Calculated properties

- TiTa3Mo4 [Cmm2]: r²SCAN V/N 16.6 Å³/atom
- Hf2ZrTiN4 [Cm]: PET-OMat-S (machine-learned potential) E_form -1.79 eV atom⁻¹
- YSc4N5 [C2/m], -1% biaxial strain in the (001) plane: GGA-PBEsol energy relative to the unstrained structure 3.601 meV/atom, average in-plane normal stress (+ tensile, − compressive) -4.694 GPa
- Ge9Si [R3m], +2.25% shear strain between [1-100] and [0001]: GGA-PBEsol energy relative to the unstrained structure 1.566 meV/atom, shear stress 0.919 GPa
- TiZr2O6 [Immm], at 6 GPa: DFT-LDA calculated lowest direct bandgap 1.762 eV
- LiCuO [I4/mmm], +3.38% shear strain between [110] and [001]: PBEsol+D3(BJ) directional harmonic mean hole mass ⟨1/mh*⟩⁻¹ 2.575 m0, energy relative to the unstrained structure 0.881 meV/atom, shear stress 0.762 GPa
- wurtzite gallium nitride, -3% biaxial strain in the (11-20) plane: GW (G0W0 from PBE) calculated lowest direct bandgap 2.954 eV [experiment: unstrained GaN (P63mc): band gap = 3.36 eV (300 K, direct)]
- wurtzite CdTe [P63mc]: revPBE Voigt–Reuss–Hill shear modulus 13.09 GPa, Hill-averaged Young's modulus 34.54 GPa, elastic stiffness constant C11 50.42 GPa, elastic stiffness constant C12 25.11 GPa, elastic stiffness constant C13 19.30 GPa [experiment: CdTe (F-43m): shear modulus = 14.2 GPa; CdTe (zincblende, F-43m): Young's modulus = 37 GPa]
- MoNbTe4 [P-6m2]: GGA-PBE (remark: doubtful: it includes the strain energy of another functional's geometry) E_form -0.36 eV atom⁻¹
- Ni (nickel) [I4/mmm]: AM05 average DOS within approximately ±0.2 eV of the Fermi level 1.478 states/eV per atom, avg. Fermi velocity vF 3.050 10⁵ m/s, spin polarization ratio near the Fermi energy -68.13 %, largest single-site spin moment (m_max) 0.590 μ_B [experiment: Ni (Fm-3m): ordered moment = 0.62 μB (for Ni, neutron scattering)]
- TaVO5 [I4mm]: r²SCAN (remark: doubtful: it includes the strain energy of another functional's geometry) E_form -2.58 eV atom⁻¹
- MgCdHg2Te4 [Pmm2]: PET-MAD-S 1.6+D3(BJ) (machine-learned potential) V/N 34.3 Å³/atom
- Fe4STe3 [Pmm2], +2% biaxial strain in the (100) plane: optB88-vdW (remark: doubtful) net spin moment 0.56 μB/atom
- RbAlPBr [Cc], +1% biaxial strain in the (100) plane: GGA-PBEsol energy relative to the unstrained structure 0.534 meV/atom, average in-plane normal stress (+ tensile, − compressive) 0.310 GPa
- WPBr [P-6m2]: DFT-LDA V/N 17.5 Å³/atom
- HfZrNbN3 [Imm2], -0.8% biaxial strain in the (001) plane: GGA-PBE unit-cell parameter a 3.169 Å, lattice parameter b 4.462 Å, cell length c 9.692 Å, crystal density 9.806 g/cm^3, average nearest-neighbor distance ⟨dNN⟩ 2.224 Å, minimum first-shell coordination distance d_min of Hf 2.207 Å